DFT results

With PET-MAD-S 1.6+D3(BJ) (machine-learned potential), we obtain for K2NaYCl6 (R-3) an average volume per atom of 28.1 Å3/atom. Calculations on SrMg2H6 (P-31m) with hybrid DFT (HSE06) yield an average volume per atom of 13.0 Å3/atom. With PET-OMAD-S (machine-learned potential), we obtain for YPd2Ga (Pnma) an average volume per atom of 17.7 Å3/atom. With DFT (PBEsol), we obtain for TiVC (I-42d) an average volume per atom of 11.8 Å3/atom. Calculations on NbAu2 (Cmmm) with DFT (r2SCAN) yield an average volume per atom of 17.2 Å3/atom. In the lab, NbAu2 (P6/mmm) shows a volume of 16.89 Å³/atom (diffraction). With rVV10, we obtain for ScInSnF6 (P3) an average volume per atom of 17.1 Å3/atom. Calculations on Hf2ZrPdNiCuAl3 (Pm) with DFT (PBEsol) yield an average volume per atom of 16.2 Å3/atom. With hybrid DFT (HSE06), we obtain for AlIn5Sb6 (P31m) an average volume per atom of 34.0 Å3/atom. Calculations on TiCoAs (Pnma) with SevenNet-l3i5 (machine-learned potential) yield an average volume per atom of 13.7 Å3/atom. Calculations on TaTi3Mo2Pt2 (I4mm) with DFT (PBEsol) yield an average volume per atom of 15.6 Å3/atom. Calculations on Ni2AgSn (Ama2) with DFT (PBEsol) yield an average volume per atom of 14.3 Å3/atom. With rev-vdW-DF2, we obtain for MoSeTe (P6_3mc) an average volume per atom of 22.8 Å3/atom. With HISS, we obtain for Sc6AsS5 (C2/m) an average volume per atom of 17.9 Å3/atom. With B3LYP, we obtain for ordered Cs2Ba0.5Sr0.5CdAs2 (I-42m) an average volume per atom of 39.6 Å3/atom. With DFT (r2SCAN), we obtain for RuPtAl4 (R-3m) an average volume per atom of 16.9 Å3/atom. Calculations on ZrTeS4 (C2/m) with r2SCAN+D3(BJ) yield an average volume per atom of 23.7 Å3/atom.